DFT results

1. orthorhombic MgGa2 (Cmcm): isotropic Eliashberg theory in PBEsol superconducting temperature by isotropic Eliashberg theory 5.2 K
2. rhombohedral Ti3Nb3HgIn (R3): isotropic Eliashberg theory in PBEsol superconducting temperature by isotropic Eliashberg theory 13.6 K
3. tetragonal SrRu2Ge2 (I4/mmm): isotropic Eliashberg theory in PBEsol superconducting temperature by isotropic Eliashberg theory 0.0 K
4. RhBe6 (P-6m2): isotropic Eliashberg theory in r2SCAN superconducting temperature by isotropic Eliashberg theory 0.2 K
5. tetragonal WP (I41md): isotropic Eliashberg theory in PBEsol superconducting temperature by isotropic Eliashberg theory 3.6 K; vs experiment: WP (Pnma): superconducting temperature 0.84 K (by electrical resistivity, on a single crystal)
6. tetragonal Zr4RhCu (I422): isotropic Eliashberg theory in PBEsol superconducting temperature by isotropic Eliashberg theory 7.2 K
7. Zr2CN (R-3m): isotropic Eliashberg theory in PBEsol superconducting temperature by isotropic Eliashberg theory 1.6 K
8. TlCu2Se2 (I4/mmm): isotropic Eliashberg theory in r2SCAN superconducting temperature by isotropic Eliashberg theory 0.0 K
9. NbMoN (P4/nmm): isotropic Eliashberg theory in PBEsol superconducting temperature by isotropic Eliashberg theory 0.7 K
10. cubic KB6 (Pm-3m): isotropic Eliashberg theory in PBEsol superconducting temperature by isotropic Eliashberg theory 0.0 K
11. hexagonal InTaS2 (P-6m2): isotropic Eliashberg theory in r2SCAN superconducting temperature by isotropic Eliashberg theory 1.2 K
12. cubic La3Bi (Pm-3m): isotropic Eliashberg theory in PBEsol superconducting temperature by isotropic Eliashberg theory 4.6 K
13. hexagonal LuScS2 (P63/mmc): isotropic Eliashberg theory in PBEsol superconducting temperature by isotropic Eliashberg theory 0.0 K